Simulation summary

Formula  Symmetry  System  Method  Remark  Result  lab value
thiourea (CH4N2S)  Pnma  -  HSE06+D3  doubtful  directional harmonic mean hole mass ⟨1/m_h*⟩⁻¹ 1.355 m_e  -
VNbO4 (vanadium niobium oxide)  P-4m2  -  WC  doubtful: it includes the strain energy of another functional's geometry  formation enthalpy -2.54 eV per atom  -
In6GaP7  R3  -  DFT-PBEsol  -  K_0 69 GPa  -
Pt3PdS8  R-3m  -  rev-vdW-DF2  -  calculated direct band gap 0.463 eV  -
C18H14N2S4  P21/c  (100) biaxial strain, ε = -1%  HSE06+D3(BJ)  -  calculated energy band gap 2.94 eV  -
rock-salt rubidium fluoride  -  +1% [110] uniaxial strain  HSEsol  -  calculated direct band gap 7.737 eV  unstrained RbF (Fm-3m): optical gap 9.5 eV (lowest absorption peak)
Be2CuAlTe4 (beryllium copper aluminum telluride)  I-42m  -  TASK  -  directional harmonic mean hole mass ⟨1/m_h*⟩⁻¹ 0.380 m_e  -
CdSe (cadmium selenide)  Cmcm  -  DFT (r2SCAN)  doubtful: it includes the strain energy of another functional's geometry  formation enthalpy -0.54 eV per atom  CdSe (wurtzite, P63mc): formation enthalpy -34.6 kcal/mol (298 K)
AuSbO2  R-3m  at the lattice parameters of InSbO2  hybrid DFT (HSE06)  -  calculated energy band gap 0.00 eV  -
intermetallic FePt2Ni  P4/mmm  +1% [100] uniaxial strain  DFT (r2SCAN)  -  magnetic moment per atom 1.28 Bohr magnetons per atom  -
LuZrSbO6  P312  -  SevenNet-l3i5 (machine-learned potential)  -  lowest zone-centre optic mode frequency (negative when imaginary) 79.40 cm⁻¹  -
Li2BeSiTe4  P1  ε_biax = +4.5% in the (001) plane, all other strains zero  sX-LDA  -  calculated direct band gap 0.995 eV  -
intermetallic V4W3  R-3m  -  DFT (r2SCAN)  -  volume per atom 14.4 A^3/atom  -
Sc4AsSe4  C2/m  -  DFT (r2SCAN)  -  crystal density 4.689 g/cm^3; mean nearest-neighbor separation 2.695 Å; lattice parameter a 12.82 Å; unit-cell edge length b 3.852 Å; unit-cell edge length c 9.464 Å; β (conventional cell) 120.1 °  -
Hg2BeSTe2  I-4m2  -  PET-MAD-S 1.6 (machine-learned potential)  -  lowest zone-centre optic mode frequency (negative when imaginary) 28.79 cm⁻¹  -
Ca2IrInO6 (calcium iridium indium oxide)  C2/m  -  DFT-PBEsol  doubtful: two programs disagree under PBEsol  spin polarization around the Fermi energy -66.91 %  -
intermetallic TaMnPd6  P-6m2  -  PET-OMat-S (machine-learned potential)  -  lowest zone-centre optic mode frequency (negative when imaginary) 66.64 cm⁻¹  -
AlBN2  P-4m2  -  GLLB-SC  doubtful  directional harmonic mean hole mass ⟨1/m_h*⟩⁻¹ 0.950 m_e  -
ZnIn4P4O  R3m  -  SevenNet-0 (machine-learned potential)  without LO-TO splitting  highest phonon wavenumber at q = 0 (without LO–TO splitting) 462 cm⁻¹  -
AuHg2AlSe4 (gold mercury aluminum selenide)  I-42m  -  DFT (r2SCAN)  -  volume per atom 26.8 A^3/atom  -
Fe5Pb  P4/mmm  -  MS1  -  magnetic moment per atom 2.24 Bohr magnetons per atom  -
Mg2Pb3S3Se2  Imm2  -  PET-OMAD-S (machine-learned potential)  -  volume per atom 23.7 A^3/atom  -
MgZnSe2 (magnesium zinc selenide)  Aem2  -  AM05  doubtful: it includes the strain energy of another functional's geometry  formation enthalpy -0.91 eV per atom  -
KTlI2 (potassium thallium iodide)  R-3m  under 2 GPa pressure  N12  -  directional harmonic mean hole mass ⟨1/m_h*⟩⁻¹ 0.830 m_e  -